Computed values

DFT-HSE06 gives CoCu5 (Cmmm) (on the lattice of PdCu5) a near-Fermi-level density of states (DOS, window half-width ≈ 0.2 eV) of 0.258 states/eV per atom, a degree of spin polarisation around EF of -7.26 % and a max. atomic spin moment ms of 2.016 μB. DFT-HSE06 predicts that YGaOSe₂ (P4/nmm) (remark: without LO-TO splitting) has a highest Γ-point phonon frequency of 514 cm^-1. vdW-DF-cx gives V2WRh (P4/mmm) (remark: without LO-TO splitting) a highest Γ-point phonon frequency of 290 cm^-1. PET-OMat-S (machine-learned potential) predicts that Sn₂Cd₃SSe₄ (R3m) has a ΔEf of -0.46 eV per atom. optB86b-vdW gives Zn₄SnSiO₈ (F4̄3m) (remark: doubtful) a harmonic average of the effective mass of holes over crystal directions of 2.385 m_e. DFT-PBEsol predicts that wolframite-type ScNbO4 (P2/c) has a mean atomic volume of 11.5 Å^3/atom. DFT-PBEsol predicts that RbLaSTe (R3m) has a harmonic average of the effective mass of holes over crystal directions of 0.581 m_e, a G_VRH of 18.56 GPa, an E_VRH of 46.90 GPa, a C11 of 62.91 GPa and a C12 of 20.25 GPa. optB88-vdW gives HfZrTi2N4 (Cmmm) (remark: doubtful: it includes the strain energy of another functional's geometry) a ΔEf of -1.95 eV per atom. DFT-HSE06 gives NaLiAu₂Pb₂Te₄ (P2) (-2% uniaxial strain along [100]) a cell length a of 7.641 Å, a unit-cell edge length b of 5.006 Å, a lattice constant c of 8.245 Å, a D_calc of 7.202 g cm⁻³, an average nearest-neighbor distance of 2.788 Å and a shortest Te–neighbor distance in the first coordination shell of 2.586 Å. DFT-HSE06 gives Rb₂MgSiS₄ (I4̄2m) a cell length a of 8.041 Å, a lattice constant c of 6.411 Å, a D_calc of 2.817 g cm⁻³ and an average nearest-neighbor distance of 2.456 Å. SevenNet-l3i5 (machine-learned potential) predicts that HfCuSn (P4/nmm) (remark: doubtful: it relaxed to a cell whose proportions differ from the given one's by over 8%) has a C44 of 11.46 GPa, a Hill-averaged Poisson ratio of 0.402, a longitudinal sound velocity vl (polycrystalline) of 3.403 km/s, a speed of sound (shear waves, polycrystal) of 1.381 km/s and an elastic Debye temperature θD of 174.9 K. CHGNet 0.3.0 (machine-learned potential) predicts that Ca₂Co₄B₄ON (Cmmm) (+2.4% uniaxial strain along [100]) has a lowest zone-centre optic mode frequency (negative when imaginary) of -164.6 cm^-1. WC predicts that ordered Rb₀.₇₅K₀.₂₅I (Cmmm) has a calculated band gap of 3.99 eV. optB88-vdW predicts that Cd2SeTe (P3m1) has a ΔEf of -0.49 eV per atom. DFT-HSE06 gives Ga₅PAs₂Sb₂ (R3m) a calculated min. direct gap of 0.202 eV. DFT-PBEsol predicts that In3AlAsSb3 (R3m) has a K0 of 48 GPa. DFT-PBEsol gives GeSiC (P3m1) (remark: without LO-TO splitting) a highest Γ-point phonon frequency of 717 cm^-1. DFT-r2SCAN predicts that TaRhCoZn (I4̄m2) (at 20 GPa) has a calculated band gap of 0.00 eV. DFT-PBEsol predicts that TiInSeS (R3m) has a K0 of 48 GPa. DFT-PBEsol gives TiMoAu (P4/nmm) (on the lattice of TiNbAu) a near-Fermi-level density of states (DOS, window half-width ≈ 0.2 eV) of 0.581 states/eV per atom, a direction-averaged ωp of 3.916 eV, an in-plane Drude plasma frequency of 4.102 eV, a ħω_p,c of 3.514 eV, a directionally averaged resistivity–mean free path product of 14.06 10⁻¹⁶ Ω m² and a ρλ perpendicular to the c-axis of 13.10 10⁻¹⁶ Ω m². DFT (LDA) predicts that Ga2Al5P4As3 (R3m) (remark: doubtful: it includes the strain energy of another functional's geometry) has a ΔEf of -0.51 eV per atom. DFT-PBEsol predicts that NbMo (Pm3̄m) has a mean atomic volume of 16.3 Å^3/atom. DFT-r2SCAN predicts that Sn2Cd4SeTe5 (P3m1) has a mean atomic volume of 28.5 Å^3/atom. DFT-PBEsol predicts that perovskite SrFeO₃ (+4.5% uniaxial strain along [001], other dimensions held) (remark: without LO-TO splitting) has a highest Γ-point phonon frequency of 515 cm^-1. As measured, unstrained SrFeO3 (cubic perovskite, Pm-3m) has a highest zone-centre phonon of 559 cm⁻¹ (300 K, far-infrared ellipsometry).